Calculated properties

Formula & Space group & Case & Method & Remark & Result & expt. \\
\hline
GaLaBaO$_4$ & I4mm & +3% uniaxial strain along [001], other dimensions held & DFT-PBE & without LO-TO splitting & top zone-centre optical mode 539 cm-1 & - \\
Pd4GeSi3 & R3 & - & SevenNet-0 (machine-learned potential) & - & E$_f$ -0.48 eV/atom & - \\
PbSnSSe & Pmm2 & +3% shear strain between [010] and [100] & SevenNet-l3i5 (machine-learned potential) & - & lowest optical phonon frequency at Γ (imaginary shown as negative) -25.80 cm-1 & - \\
Sn$_2$TiS$_6$ & P$\bar{3}$m1 & +1.2% biaxial strain in the (0001) plane & DFT (LDA) & - & theoretical band gap 0.27 eV & - \\
ordered ZnS$_{0.8}$Se$_{0.2}$ & I$\bar{4}$m2 & -1.2% biaxial strain in the (001) plane & DFT-r2SCAN & - & theoretical band gap 2.44 eV & - \\
W$_2$NbTaS$_8$ & Pmm2 & +4.5% biaxial strain in the (010) plane, other dimensions held & PBE+D3(BJ) & - & average nearest-neighbor distance ⟨d$_{NN}$⟩ 2.450 Å; shortest bond length from Nb to its first coordination sphere 2.480 Å; maximum distance from Nb to its first-shell neighbors 2.514 Å & - \\
Na4CoAl2O6 & Pnnm & - & PBE+U & - & largest local spin magnetic moment μ$_{spin}$ 2.730 μB & - \\
LiOsPb2O6 & Fm-3m & - & DFT-PBEsol & - & average volume per atom 12.1 Å^3/atom & - \\
Pb$_2$Mo & P6$_2$22 & - & PET-MAD-S 1.6 (machine-learned potential) & - & C$_{44}$ 48.82 GPa; Poisson's ratio (Hill) 0.283; v$_L$ (polycrystal) 3.533 km s⁻¹; transverse acoustic velocity v$_T$ in polycrystalline form 1.942 km s⁻¹; θ$_D$ from elastic constants 229.6 K & - \\
Co & Im$\bar{3}$m & - & DFT-PBEsol & - & average volume per atom 10.6 Å^3/atom & Co (Fm-3m): volume 11.17 Å³/atom (diffraction) \\
SnCuLa$_2$O$_6$ & R$\bar{3}$ & - & DFT-PBE & - & E$_f$ -2.29 eV/atom & - \\
ordered Ga$_{0.8}$Al$_{0.2}$As & I$\bar{4}$ & - & GFN1-xTB (tight binding) & without LO-TO splitting & top zone-centre optical mode 317 cm-1 & - \\
wurtzite ZnO & P6$_3$mc & -0.75% uniaxial strain along [11-20] & PBE+D3 & - & average volume per atom 12.2 Å^3/atom & unstrained ZnO (P63mc): volume 11.90 Å³/atom (293 K, diffraction) \\
Pb$_6$SeS$_2$Te$_3$ & P31m & on the lattice of Hg6SeS2Te3 & DFT-PBEsol & without LO-TO splitting & top zone-centre optical mode 207 cm-1 & - \\
SnSiS$_2$Se$_2$ & - & two-dimensional crystal, +2.4% biaxial strain in its plane & PBEsol+SOC & doubtful & electron affinity 5.73 eV & - \\
Hf$_2$K$_2$O$_5$ & Pnna & -1.5% biaxial strain in the (001) plane & DFT-PBEsol & - & average volume per atom 14.6 Å^3/atom & - \\